When tetragonal C1 Ga1 La1 Ti2 in P4/mmm, No. 123 is calculated with SCAN+rVV10 (remark: doubtful: the cells may be in different spin or electronic states, so their differences needn't come from the stated change), the density of states within about 0.2 eV of the Fermi level is 0.693 states/eV per atom. We ran TPSS on tetragonal In1 Mg1 Ni2 in P4/mmm, No. 123 and found that its volume is 14.4 Å³/atom. We ran hybrid DFT (HSE06) on GeSi7 in Cm (-2.4% biaxial strain in the (001) plane, other dimensions held) and found that its lowest optical phonon at the zone centre (negative if imaginary) is 90.64 cm⁻¹. Measurements on CdS (F-43m) find a band gap of 2.42 eV (sphalerite, 298 K). We ran WC on zinc-blende CdS in F-43m, No. 216 and found that its theoretical band gap is 1.18 eV. We ran SevenNet-l3i5 (machine-learned potential) on AuSnAs in P3m1 and found that its bulk modulus is 67 GPa. We ran DFT (PBEsol) on tetragonal Mo1 Ru6 Ti1 in P4/mmm, No. 123 and found that its density of states within about 0.2 eV of the Fermi level is 1.157 states/eV per atom, its shear modulus (Hill average) is 140.3 GPa, its Young's modulus (Hill average) is 363.6 GPa, its elastic constant C11 is 424.8 GPa, its elastic constant C12 is 235.2 GPa and its elastic constant C13 is 233.5 GPa. We ran rev-vdW-DF2 on In3GaSe2S2 in R3m (-1% biaxial strain in the (0001) plane) and found that its volume is 26.6 Å³/atom. In the lab, O1 Zn1 (P63mc) shows a formation enthalpy of -350.46 kJ/mol (single crystal, 298.15 K, calorimetry). When tetragonal O1 Zn1 in I4/m, No. 87 is calculated with SevenNet-l3i5 (machine-learned potential), the formation energy is -1.35 eV/atom. We ran DFT (r2SCAN) on tetragonal Al1 Au1 Cd2 Se4 in I-42m, No. 121 and found that its electron effective mass is 0.09 m_e. When rhombohedral Se in R-3, No. 148 is calculated with DFT-LDA, the lowest optical phonon at the zone centre (negative if imaginary) is 98.09 cm⁻¹. When ZrIr2Co in C2/m is calculated with HISS, the density of states within about 0.4 eV of the Fermi level is 0.451 states/eV per atom. We ran hybrid DFT (HSE06) on NiCN2 in R-3m and found that its electron effective mass is 0.95 m_e. When tetragonal Ag1 Pd1 in P4/mmm, No. 123 (3/3 superlattice) is calculated with r2SCAN+rVV10, the theoretical band gap is 0.00 eV. We ran hybrid DFT (HSE06) on hexagonal Ag2 Cu3 Pt1 in P-6m2, No. 187 and found that its volume is 14.6 Å³/atom. When orthorhombic Ru1 Ta1 in Cmmm, No. 65 is calculated with DFT-LDA, the density of states within about 0.2 eV of the Fermi level is 0.867 states/eV per atom and the mean Fermi velocity is 4.561 10⁵ m/s. We ran DFT (r2SCAN) on cubic H6 K2 Si1 in Fm-3m, No. 225 and found that its volume is 13.0 Å³/atom. We ran MACE-MPA-0 (machine-learned potential) on tetragonal Hg4 Mg1 Se4 Te1 in I-4m2, No. 119 and found that its bulk modulus is 38 GPa. We ran rVV10 on SnPbSi2S6 in P312 and found that its volume is 24.6 Å³/atom. When monoclinic Br1 I3 Sn1 in P2<sub>1</sub>, No. 4 (external pressure of 2 GPa) is calculated with rVV10, the theoretical smallest direct gap is 1.096 eV. When Ag3 P1 S4 (Pmn21) is measured, the optical gap is 2.43 eV (at room temperature, by diffuse reflectance). We ran hybrid DFT (HSE06) on tetragonal Ag3 P1 S4 in I-42m, No. 121 and found that its theoretical smallest direct gap is 2.459 eV. We ran DFT (PBEsol) on tetragonal Ga2 Te5 in I4/m, No. 87 (+2.25% [100] uniaxial strain, lateral dimensions fixed) and found that its energy relative to the unstrained cell is 1.853 meV/atom and its uniaxial stress, positive in tension is 1.017 GPa. We ran DFT (PBEsol) on tetragonal Be1 Se2 Zn1 in I-42d, No. 122 (+3% shear deformation between [110] and [001]) and found that its static dielectric constant is 9.2. When tetragonal Al2 Co2 Ni1 Pt1 in P4mm, No. 99 is calculated with PET-OMat-S (machine-learned potential), the shear modulus (Hill average) is 80.86 GPa, the Young's modulus (Hill average) is 210.5 GPa, the elastic constant C11 is 246.9 GPa, the elastic constant C12 is 130.1 GPa, the elastic constant C13 is 155.9 GPa and the elastic constant C33 is 215.6 GPa. When orthorhombic Ag2 Hg1 S4 Si1 in Pmn2<sub>1</sub>, No. 31 is calculated with DFT (PBEsol), the hole mass (harmonic mean over directions) is 0.798 m_e, the shear modulus (Hill average) is 17.65 GPa, the Young's modulus (Hill average) is 48.61 GPa, the Poisson's ratio (Hill average) is 0.377 and the longitudinal speed of sound in a polycrystal is 4.033 km/s. When monoclinic Ca2 I6 Pb1 in C2/m, No. 12 is calculated with r2SCAN+rVV10, the formation energy is -1.75 eV/atom. When monoclinic Hg1 Pb3 Sn2 Te6 in C2/m, No. 12 is calculated with DFT (r2SCAN), the density of states within about 0.4 eV of the Fermi level is 0.246 states/eV per atom. When monoclinic N1 O1 Ti4 in P2/m, No. 10 is calculated with DFT (r2SCAN), the formation energy is -1.73 eV/atom. We ran DFT (PBEsol) on rhombohedral Hg1 Li4 Sb2 in R-3m, No. 166 and found that its lowest optical phonon at the zone centre (negative if imaginary) is -29.44 cm⁻¹. When trigonal Ba1 F6 Li1 Zn1 in P312, No. 149 is calculated with DFT (PBEsol) (remark: doubtful: a missing or small moment may come from starting with too little spin, or none), the density of states within about 0.2 eV of the Fermi level is 1.009 states/eV per atom. When tetragonal Cd2 Ge1 Se4 in I-42m, No. 121 (biaxial ε<sub>∥</sub> = +0.8%, (001) plane) is calculated with r2SCAN+D3(BJ)-ATM, the mean electronic relative permittivity is 6.117 and the long-wavelength refractive index (mean over directions) is 2.473. When rhombohedral Ge1 Se1 Sn1 Te1 in R3m, No. 160 (biaxial ε<sub>∥</sub> = -3%, (0001) plane) is calculated with DFT (r2SCAN), the energy relative to the unstrained cell is 12.06 meV/atom and the mean in-plane stress, positive in tension is -2.166 GPa. When trigonal Ca1 Sn2 Te3 in P-3m1, No. 164 is calculated with MACE-MPA-0 (machine-learned potential), the lowest optical phonon at the zone centre (negative if imaginary) is 30.63 cm⁻¹.